- ordered Mg$_{0.5}$Zn$_{0.5}$O (space group P4/mmm), start: r²SCAN: GW (G0W0@r2SCAN) theoretical band gap 4.2 eV [experiment: Mg0.5Zn0.5O (alloy): band gap = 4.5 eV (film, metastable solid solution)]
- zirconium dialuminide (space group P6/mmm): r2SCAN meta-GGA theoretical band gap 0.0 eV [experiment: ZrAl2 (P63/mmc): band gap = 0 eV (a metal, no gap)]
- La$_2$ZnO$_4$ (space group I4/mmm): r2SCAN meta-GGA theoretical band gap 1.1 eV
- NaBa$_4$Lu$_3$H$_6$O$_6$ (space group P2$_1$/c): DD-RSH-CAM with spin-orbit coupling theoretical band gap 5.2 eV
- Ba$_6$P$_2$S$_3$ (space group P$\bar{3}$m1): HSE06 hybrid DFT theoretical band gap 1.9 eV
- Cs2RbYH6 (space group Fm-3m): HSE06 hybrid DFT theoretical band gap 3.8 eV
- Cs$_2$Ge$_2$Se$_5$ (space group P$\bar{4}$3m): an optimally tuned hybrid with spin-orbit coupling theoretical band gap 3.9 eV
- Ag7ZnGa7TcTe4S12 (space group P1): r2SCAN meta-GGA theoretical band gap 1.1 eV
- HfGe$_2$O$_6$ (space group P4$_2$/mnm): G0W0 with spin-orbit coupling theoretical band gap 4.9 eV
- Sr3Ge7Si5O27 (space group P1): an optimally tuned hybrid with spin-orbit coupling theoretical band gap 7.0 eV
- MgGa2Se4 (space group P2/m): HSE06 hybrid DFT theoretical band gap 2.1 eV [experiment: MgGa2Se4 (defect chalcopyrite-like, tetragonal, I-4): band gap = 2.96 eV (powder, 300 K, UV-Vis-NIR diffuse reflectance)]
- Ba$_2$MgGe$_2$ (space group P4/mbm): r2SCANh theoretical band gap 0.0 eV
- GeSi$_{38}$BC$_{39}$As (space group P1): HSE06 hybrid DFT theoretical band gap 3.0 eV
- W$_7$Mo$_4$Tc$_2$Pb (space group P4/nmm): r2SCAN+rVV10 theoretical band gap 0.0 eV
- LuY$_3$Cu$_4$Mg$_{12}$S$_{20}$ (space group Pmm2): HSE06 hybrid DFT theoretical band gap 2.5 eV
- ordered AlAs$_{0.5}$P$_{0.5}$ (space group Pna2$_1$): HSE06 hybrid DFT theoretical band gap 2.5 eV
- ZnBe(CN2)2 (space group I-42d): HSE06 hybrid DFT theoretical band gap 4.7 eV
- Bi$_7$Cu$_8$Au(P$_2$Se$_6$)$_8$ (space group C2): HSE06+D3 theoretical band gap 0.8 eV
- silver carbonate (space group P2$_1$/m): HSE06 hybrid DFT theoretical band gap 1.9 eV [experiment: band gap = 2.5 eV (monoclinic)]
- HgZr$_3$N$_2$ (space group P$\bar{6}$m2): r2SCAN meta-GGA theoretical band gap 0.0 eV
- ZnSCl$_2$ (space group C2): PBE0 theoretical band gap 4.7 eV
- Ta2PdTe4 (space group P-3m1): r2SCAN+rVV10 theoretical band gap 0.0 eV
- CdZnP4 (space group P41): HSE06 hybrid DFT theoretical band gap 2.1 eV
- Be$_4$CdPo$_3$Te$_2$ (space group Imm2): r2SCAN meta-GGA theoretical band gap 1.4 eV